{"formula": "Lu2GeO5", "sg": "Pnnm", "xc": "r²SCANh", "V/N [Å3/atom]": 16.1}
{"formula": "Nb2RuB2", "sg": "P4/mnc", "xc": "DFT-HSE06", "V/N [Å3/atom]": 11.7}
{"formula": "Rb3KPt3Si12P8", "sg": "Pm-3n", "xc": "DFT-r2SCAN", "V/N [Å3/atom]": 19.8}
{"formula": "ZrTeSe2", "sg": "Pnma", "xc": "r²SCAN+rVV10", "V/N [Å3/atom]": 25.7}
{"formula": "LuScPdB3C3Bi", "sg": "R3", "xc": "DFT-r2SCAN", "V/N [Å3/atom]": 14.5}
{"formula": "NaScSi", "sg": "P4/nmm", "xc": "DFT-r2SCAN", "V/N [Å3/atom]": 25.9}
{"formula": "LiCa2Pd3", "sg": "R-3m", "xc": "DFT-r2SCAN", "V/N [Å3/atom]": 18.6}
{"formula": "Ra6Pt2TlBi", "sg": "Amm2", "xc": "r²SCAN+rVV10", "V/N [Å3/atom]": 43.8}
{"formula": "Ta2Ni4Al", "sg": "R-3m", "xc": "DFT-r2SCAN", "V/N [Å3/atom]": 13.0}
{"formula": "Ba3CaTe2S3", "sg": "P63/m", "xc": "r²SCAN+rVV10", "V/N [Å3/atom]": 30.9}
{"formula": "Rh2H", "sg": "R-3m", "xc": "DFT-r2SCAN", "V/N [Å3/atom]": 10.0}
{"formula": "BeBON", "sg": "P-6m2", "xc": "r²SCAN+rVV10", "V/N [Å3/atom]": 8.7}
{"formula": "ZnCo2Se4", "sg": "C2/m", "xc": "r²SCAN+rVV10", "V/N [Å3/atom]": 17.7}
{"formula": "AlSi2C2N", "sg": "Pmn21", "xc": "DFT-r2SCAN", "V/N [Å3/atom]": 10.4}
{"formula": "MgSi8C8", "sg": "R-3m", "xc": "DFT-r2SCAN", "V/N [Å3/atom]": 10.6}
{"formula": "CaLaSe2", "sg": "P4/mmm", "xc": "DFT-r2SCAN", "V/N [Å3/atom]": 27.5}
{"formula": "NiPtS2", "sg": "Pmna", "xc": "r²SCAN+rVV10", "V/N [Å3/atom]": 16.9}
{"formula": "Ba2LaAgTi4O12", "sg": "Amm2", "xc": "r²SCANh", "V/N [Å3/atom]": 12.3}
{"formula": "K2Hg2CdS4", "sg": "Pbcn", "xc": "r²SCAN+rVV10", "V/N [Å3/atom]": 26.0}
{"formula": "NaGaTe2", "sg": "Pmc21", "xc": "DFT-r2SCAN", "V/N [Å3/atom]": 34.7}
{"formula": "TiV4WSi2", "sg": "Pm", "xc": "DFT-r2SCAN", "V/N [Å3/atom]": 13.5}
{"formula": "thorium disilicide", "sg": "P6/mmm", "xc": "DFT-r2SCAN", "V/N [Å3/atom]": 20.4, "measured": "volume = 19.35 Å³/atom (diffraction)"}
{"formula": "Cr9C7N2", "sg": "Immm", "xc": "DFT-r2SCAN", "V/N [Å3/atom]": 8.9}
{"formula": "zinc-blende GeSi", "xc": "r²SCAN+rVV10", "V/N [Å3/atom]": 21.2}